[B3PW91] Tl2PdF3Br (Amm2), sheared by +2.25% between the [001] and [100] axes: calculated band gap = 3.20 eV
[SevenNet-0 (machine-learned potential)] Hf4CP (I4_1md): formation energy = -0.69 eV/atom
[GGA-PBEsol] CoNi2Ga (P4/mmm): formation energy = -0.22 eV/atom
[PET-OMat-S (machine-learned potential)] Hf4TiCr (Amm2) (remark: without LO-TO splitting): maximum zone-center phonon frequency (no LO-TO splitting) = 213 cm^-1
[r²SCAN] NiAl (Pmmn): average volume per atom = 11.9 Å^3/atom; vs experimental value: NiAl (Pm-3m): volume = 11.96 Å³/atom (diffraction)
[CHGNet 0.3.0 (machine-learned potential)] InTa3Bi5 (P6/mmm), (10-10) in-plane biaxial strain of -3%: average volume per atom = 28.0 Å^3/atom
[HSE06+D3] C4H8I4Sn (P-42_1c), (110) in-plane biaxial strain of +0.5%: calculated lowest direct band-gap energy E_dir = 4.239 eV
[HSE] Ga3B2Sb5 (I-4m2) (remark: doubtful: it includes the strain energy of another functional's geometry): formation energy = 0.12 eV/atom
[GGA-PBEsol] In3GaP3As (Cm), on the lattice of In3GaP3Sb: median energy of optical transitions = 3.091 eV
[GGA-PBEsol] Co3Ga (Fm-3m): D(E) averaged from about 0.2 eV below to about 0.2 eV above EF = 1.231 states/eV per atom, avg. Fermi velocity vF = 2.160 10⁵ m/s, spin polarization ratio near the Fermi energy = -64.68 %, maximum site-projected spin moment = 1.639 μB
[r²SCAN] Al3Se2 (R-3m): density = 4.011 g/cm3, mean distance to the closest neighbouring atom = 2.698 Å, lattice parameter a = 3.704 Å, length of lattice vector c = 24.96 Å, mean bond length between the Al site and its 6 nearest neighbours = 2.714 Å
[r2SCAN+D3(BJ)] CaS2 (Pa-3): average electron effective mass = 1.57 m_0
[GGA-PBEsol] CdPb4S3Se2 (I4/mmm) (remark: doubtful): orientationally averaged effective hole mass (harmonic average) = 0.258 m_0
[r2SCAN+rVV10] MgCo4Zn3 (P4/mmm): D(E) averaged from about 0.2 eV below to about 0.2 eV above EF = 0.713 states/eV per atom, spin polarization ratio near the Fermi energy = -59.72 %, maximum site-projected spin moment = 1.689 μB
[MACE-MPA-0 (machine-learned potential)] Co3Cu2Pd2Ni (P-4m2): shear modulus (VRH average) = 69.09 GPa, VRH-averaged elastic modulus E = 180.7 GPa, C11 = 210.4 GPa, C12 = 141.4 GPa, C13 = 124.2 GPa, C33 = 209.2 GPa
[r²SCAN] Cs2LiCrH6 (P-3m1), ferromagnetic: maximum site-projected spin moment = 3.012 μB
[BEEF-vdW] SrYMg4Pt2 (Amm2), +2% uniaxial strain along [100], other dimensions held: D(E) averaged from about 0.2 eV below to about 0.2 eV above EF = 0.580 states/eV per atom
[PET-MAD-S 1.6 (machine-learned potential)] CdSnAs2 (Ama2), (001) in-plane biaxial strain of -1.5%: average volume per atom = 28.2 Å^3/atom
[SCAN] hcp Ru (P63/mmc), -0.8% biaxial strain in the (0001) plane: calculated band gap = 0.00 eV; vs experimental value: unstrained Ru (P63/mmc): band gap = 0 eV (a metal, no gap)
[SCAN+rVV10] TiSn2 (Fddd): D(E) averaged from about 0.4 eV below to about 0.4 eV above EF = 0.667 states/eV per atom
[revTPSS] Au2In2C3 (R3m) (remark: doubtful: the average over energy may be far from the value at the Fermi level itself, and can even change the other way): D(E) averaged from about 0.2 eV below to about 0.2 eV above EF = 0.358 states/eV per atom
[r²SCAN] IrCuNi2Al4 (R-3m): density = 7.982 g/cm3, mean distance to the closest neighbouring atom = 2.525 Å, lattice parameter a = 4.135 Å, length of lattice vector c = 20.27 Å, mean bond length between the Cu site and its 8 nearest neighbours = 2.524 Å
[LDA] C5H10N2NiO8 (P-1): calculated band gap = 1.14 eV
[OFR2] Ru2BiO6 (P-31m), +1% biaxial strain in the (0001) plane: power reflection coefficient at 589 nm = 21.09 %, optical constant n at 589 nm = 2.495, Im(ñ) at 589 nm = 0.657, optical constant n at 193 nm = 1.922, Im(ñ) at 193 nm = 1.586
[PET-OMat-S (machine-learned potential)] Cr3Fe3Ge2 (R32): formation energy = 0.01 eV/atom
[MACE-MPA-0 (machine-learned potential)] La6BiSbO6 (Cm): shear modulus (VRH average) = 28.48 GPa, VRH-averaged elastic modulus E = 75.87 GPa, νH = 0.332, isotropic aggregate VP = 4.120 km s⁻¹, transverse elastic wave velocity in the polycrystal = 2.066 km s⁻¹, elastic-constant Debye temperature TD = 244.7 K
[LDA (VWN)] FeCoSn (P6_3/mmc): D(E) averaged from about 0.2 eV below to about 0.2 eV above EF = 1.306 states/eV per atom, spin polarization ratio near the Fermi energy = -57.07 %, maximum site-projected spin moment = 2.411 μB
[GGA-PBEsol] Ag4CuIn (F-43m): frequency of the lowest Γ-point optical mode (negative values denote imaginary frequencies) = -62.89 cm^-1
[SG4] Mg3Cd2HgSe6 (P3m1): orientationally averaged effective hole mass (harmonic average) = 0.291 m_0, shear modulus (VRH average) = 13.57 GPa, VRH-averaged elastic modulus E = 37.29 GPa, C11 = 69.23 GPa, C12 = 43.12 GPa
[HSE] Pd2ScTe3 (P-3m1): formation energy = -0.70 eV/atom
[r²SCAN] Fe2TlTe3 (Cmcm), spins up-up-down-down: D(E) averaged from about 0.4 eV below to about 0.4 eV above EF = 0.433 states/eV per atom, maximum site-projected spin moment = 2.574 μB
[GGA-PBEsol] Zn3In2Se6 (R3): formation energy = -0.58 eV/atom